{"compound": "Nd3Cu2Ga3", "space_group": "Cmcm", "method": "r2SCAN", "volume [Å³/atom]": 22}
{"compound": "SrMg8Zn3Te12", "space_group": "P1, triclinic", "method": "r²SCAN+rVV10", "volume [Å³/atom]": 33}
{"compound": "K2Hg6Sn", "space_group": "P-3m1", "method": "r²SCAN+rVV10", "volume [Å³/atom]": 28}
{"compound": "CaMg3Cr8F48", "space_group": "P-1", "method": "r²SCAN+U+rVV10", "volume [Å³/atom]": 12}
{"compound": "CaAgSeF", "space_group": "P4/nmm, tetragonal", "method": "r²SCAN+rVV10", "volume [Å³/atom]": 18}
{"compound": "LaMg2Sb2", "space_group": "P-3m1, trigonal", "method": "r²SCAN+rVV10", "volume [Å³/atom]": 29}
{"compound": "Sr3Al3N5", "space_group": "P-1, triclinic", "method": "r2SCAN", "volume [Å³/atom]": 15}
{"compound": "tetragonal Fe3B", "space_group": "I-4", "method": "r2SCAN", "volume [Å³/atom]": 10}
{"compound": "Ti5Sb3", "space_group": "P63/mcm, hexagonal", "method": "r2SCAN", "volume [Å³/atom]": 19, "measured": "Ti5Sb3 (Pnma): volume 19.00 Å³/atom (diffraction)"}
{"compound": "Ti8CN4", "space_group": "P-4m2", "method": "r2SCAN", "volume [Å³/atom]": 12}
{"compound": "C14 SrMg2", "method": "r2SCAN", "volume [Å³/atom]": 31, "measured": "volume 31.40 Å³/atom (diffraction)"}
{"compound": "Cs3GaSe3", "space_group": "P21/c, monoclinic", "method": "r²SCAN+rVV10", "volume [Å³/atom]": 37}
{"compound": "Y2TeS2", "space_group": "P-3m1", "system": "no spin", "method": "r²SCAN+rVV10", "volume [Å³/atom]": 26}
{"compound": "Ca2Pt7AlP3", "space_group": "I-4m2, tetragonal", "method": "r2SCAN", "volume [Å³/atom]": 17}
{"compound": "TiV2O7", "space_group": "Pa-3, cubic", "method": "r2SCAN", "volume [Å³/atom]": 16}
{"compound": "TiGe", "space_group": "P213, cubic", "method": "r²SCAN+rVV10", "volume [Å³/atom]": 16}
{"compound": "La8NbV7O32", "space_group": "P1, triclinic", "method": "HSE06", "volume [Å³/atom]": 14}
{"compound": "tricalcium divanadate", "space_group": "C2/m, monoclinic", "method": "HSE06", "volume [Å³/atom]": 13}
{"compound": "CuZnZrTe3", "space_group": "C2/m, monoclinic", "method": "r²SCAN+rVV10", "volume [Å³/atom]": 27}
{"compound": "Sc3NiSi2", "space_group": "Pnma, orthorhombic", "method": "r2SCAN", "volume [Å³/atom]": 18}
{"compound": "Cu3TaTe2Se2", "space_group": "Cmm2, orthorhombic", "method": "HSE06+D3", "volume [Å³/atom]": 23}
{"compound": "Ba2VS4", "space_group": "P21/m, monoclinic", "method": "r²SCAN+rVV10", "volume [Å³/atom]": 27}
{"compound": "YCuSb2", "space_group": "P4/nmm", "method": "r²SCAN+rVV10", "volume [Å³/atom]": 23}
{"compound": "Hf3Te", "space_group": "I-4", "method": "r2SCAN", "volume [Å³/atom]": 22}